Computed values

CuAl (space group #221) / DFT-r2SCAN / lattice constant a 2.957 Å / density 5.815 g/cm³ / mean distance to the nearest neighbour 2.561 Å / shortest distance from Cu to its first shell of neighbours 2.561 Å / longest distance from Cu to its first shell of neighbours 2.561 Å [expt.: CuAl (η, C2/m): density = 5.31 g/cm³]
BaAl2Se2Te2 (space group #66) / DFT-HSE06 / theoretical band gap 2.91 eV
CsCl-type cesium auride (space group #221) / DFT-r2SCAN / lattice constant a 4.279 Å / density 6.992 g/cm³ / mean distance to the nearest neighbour 3.706 Å [expt.: a = 4.263 Å (X-ray diffraction), density = 7.065 g/cm³ (CsCl type)]
Ba2CuO2F (space group #166) / AM05 / theoretical smallest direct gap 2.318 eV
Ir3Ga2Al (space group #123), +1.5% (001) biaxial strain, out-of-plane dimension fixed / DFT-HSE06 (remark: doubtful: the average over energy may be far from the value at the Fermi level itself, and can even change the other way) / density of states within about 0.2 eV of the Fermi level 0.214 states/eV per atom
Sr2ScAlO6 (space group #225) / DFT-PBEsol / formation energy -2.83 eV/atom
CsKNaSb (space group #164), -4.5% axial strain in the [11-20] direction / DFT-PBEsol / energy relative to the unstrained cell 6.693 meV/atom / uniaxial stress, positive in tension -1.208 GPa
L12 CrPd3 (space group Pm-3m) / DFT-PBEsol (remark: not the ground state) / volume 14.1 Å³/atom
LaAuMn2 (space group #160) / PBEsol+SOC (remark: not the ground state) / magnetic moment 1.85 μB/atom
YHfRu2 (space group #123) / DFT-HSE06 / density of states within about 0.4 eV of the Fermi level 0.339 states/eV per atom / highest zone-centre vibration of the computed cell 222.8 cm⁻¹
K2TlAsCl6 (space group #146), ε_biax = +0.8% in the (11-20) plane / DFT-HSE06 / lattice constant c 19.66 Å / density 2.907 g/cm³ / mean distance to the nearest neighbour 2.688 Å / shortest distance from As to its first shell of neighbours 2.449 Å / longest distance from As to its first shell of neighbours 2.578 Å
Cu3MoAs2 (space group #115) / DFT-r2SCAN / density of states within about 0.2 eV of the Fermi level 0.299 states/eV per atom
WTaC2 (space group #164) / DFT-HSE06 / density of states within about 0.4 eV of the Fermi level 0.343 states/eV per atom
Rb3AuI2 (space group #139) / DFT-PBEsol / theoretical band gap 3.00 eV
Sn3Ge2Pb7 (space group #8) / DFT-PBEsol / bulk modulus 36 GPa
SrLaNi2Sb2 (space group #164) / DFT-HSE06 / density of states within about 0.2 eV of the Fermi level 0.270 states/eV per atom / shear modulus (Hill average) 31.02 GPa / Young's modulus (Hill average) 81.25 GPa / elastic constant C11 127.5 GPa / elastic constant C12 81.44 GPa / elastic constant C13 36.65 GPa